LiAgY2S4 (space group R-3m, No. 166)
functional: r2SCAN, averaged at 300 K
⟨m$_{h}$*⟩: 0.963 m_e

delta-YH2 (space group Fm-3m)
functional: r2SCAN meta-GGA
total magnetic moment per atom: 0.00 μB/atom

orthorhombic Na$_{2}$NiSe$_{2}$ (space group No. 36), gap: own, wavelength: 589, thickness: 500
functional: r2SCAN meta-GGA
optical anisotropy Δn (589 nm): 1.992

tetragonal RbCuO (space group No. 139)
functional: rev-vdW-DF2
atomic volume: 21.8 Å³ per atom
experimental value: volume = 22.04 Å³/atom (diffraction)